Ta3Ru4Cu (Pmmm, no. 47), +1.5% [001] uniaxial strain by DFT-PBEsol (remark: without LO-TO splitting) -> highest Γ-point phonon frequency 233 cm-1
AgAl (Pnma, no. 62) by PET-OMat-S (machine-learned potential) (remark: without LO-TO splitting) -> highest Γ-point phonon frequency 324 cm-1
Mg2CoZn2Cu (C2/m, no. 12) by PET-OMat-S (machine-learned potential) (remark: without LO-TO splitting) -> highest Γ-point phonon frequency 303 cm-1
magnesium orthosilicate (Mg2SiO4) (Fd-3m, no. 227) by r2SCAN+D3(BJ) (remark: without LO-TO splitting) -> highest Γ-point phonon frequency 842 cm-1; vs measured: highest zone-centre phonon 837 cm⁻¹ (spinel, powder, micro-Raman)
BaSrPt2Ga2Sn4 (Amm2, no. 38) by DFT-PBEsol (remark: without LO-TO splitting) -> highest Γ-point phonon frequency 212 cm-1
NbRu2Mo5 (I4/mmm, no. 139) by PET-OMAD-S (machine-learned potential) (remark: without LO-TO splitting) -> highest Γ-point phonon frequency 259 cm-1
hafnium monosulfide (HfS) (I41md, no. 109), keeping the TiS lattice by DFT-r2SCAN (remark: without LO-TO splitting) -> highest Γ-point phonon frequency 431 cm-1
ZrTiPd (P4/nmm, no. 129) by HSE03 (remark: without LO-TO splitting) -> highest Γ-point phonon frequency 297 cm-1
CdGaAsS (R3m, no. 160) by DFT-r2SCAN (remark: without LO-TO splitting) -> highest Γ-point phonon frequency 312 cm-1
BaAuAl6 (P4/mmm) by DFT-PBEsol (remark: without LO-TO splitting) -> highest Γ-point phonon frequency 379 cm-1
Ta5Fe (Cmmm) by DFT-r2SCAN (remark: without LO-TO splitting) -> highest Γ-point phonon frequency 201 cm-1
BaPtGa (P-6m2, no. 187) by BLYP (remark: without LO-TO splitting) -> highest Γ-point phonon frequency 150 cm-1
Ti4PtZn (Cmmm) by DFT-PBEsol (remark: without LO-TO splitting) -> highest Γ-point phonon frequency 314 cm-1
ordered Cd0.5Hg0.5S (P-4m2, no. 115), 4 GPa by CHGNet 0.3.0 (machine-learned potential) (remark: without LO-TO splitting) -> highest Γ-point phonon frequency 308 cm-1
Hf2MnAu (P4/mmm, no. 123), keeping the Hf2MoAu lattice by DFT-HSE06 (remark: without LO-TO splitting) -> highest Γ-point phonon frequency 220 cm-1
Mo3Rh2Co (P-6m2, no. 187), 4 GPa by PET-OMat-S (machine-learned potential) (remark: without LO-TO splitting) -> highest Γ-point phonon frequency 252 cm-1
Ag2CdTiS2Se2 (Fmm2, no. 42) by DFT-r2SCAN (remark: without LO-TO splitting) -> highest Γ-point phonon frequency 394 cm-1
BaLaSn2O6 (Fm-3m, no. 225) by SevenNet-l3i5 (machine-learned potential) (remark: without LO-TO splitting) -> highest Γ-point phonon frequency 575 cm-1
Mg2Y (P6/mmm, no. 191) by DFT-HSE06 (remark: without LO-TO splitting) -> highest Γ-point phonon frequency 252 cm-1
mercury selenide (HgSe) (P3221, no. 154) by DFT-HSE06 (remark: without LO-TO splitting) -> highest Γ-point phonon frequency 238 cm-1; vs measured: HgSe (F-43m): highest zone-centre phonon 132 cm⁻¹ (far-infrared reflectivity)
Hf2ZrS3Se3 (P3m1, no. 156), 2 GPa by rVV10 (remark: without LO-TO splitting) -> highest Γ-point phonon frequency 318 cm-1
BaPb2V6O18 (C2, no. 5) by DFT-HSE06 (remark: without LO-TO splitting) -> highest Γ-point phonon frequency 1022 cm-1
Hg5Se2Te3 (R3m) by PET-MAD-S 1.6 (machine-learned potential) (remark: without LO-TO splitting) -> highest Γ-point phonon frequency 168 cm-1
Na2CsNbO4 (I-42m), on the lattice of Na2TlNbO4 by r2SCAN+D3(BJ) (remark: without LO-TO splitting) -> highest Γ-point phonon frequency 829 cm-1
MgP4O8 (P-1, no. 2) by MACE-MPA-0 (machine-learned potential) (remark: without LO-TO splitting) -> highest Γ-point phonon frequency 1107 cm-1
PdIn2SnBi (P3m1, no. 156) by SG4 (remark: without LO-TO splitting) -> highest Γ-point phonon frequency 166 cm-1
MgAgZn2 (P4/mmm, no. 123) by DFT-r2SCAN (remark: without LO-TO splitting) -> highest Γ-point phonon frequency 259 cm-1
ordered Mg0.5Zn0.5Se (R3m, no. 160) by DFT-r2SCAN (remark: without LO-TO splitting) -> highest Γ-point phonon frequency 296 cm-1
Sr3Ti2SnO9 (P-3m1, no. 164) by DFT-PBEsol (remark: without LO-TO splitting) -> highest Γ-point phonon frequency 822 cm-1
AlPTe3Se (P1, no. 1) by DFT-r2SCAN (remark: without LO-TO splitting) -> highest Γ-point phonon frequency 387 cm-1
W2SO5 (P4mm, no. 99), under biaxial strain of +0.5% in the (110) plane by DFT-PBEsol (remark: doubtful: it relaxed to a cell whose proportions differ from the given one's by over 8%; without LO-TO splitting) -> highest Γ-point phonon frequency 1034 cm-1
Ca4AsTe2Cl (I4/mmm, no. 139) by PET-MAD-S 1.6 (machine-learned potential) (remark: without LO-TO splitting) -> highest Γ-point phonon frequency 215 cm-1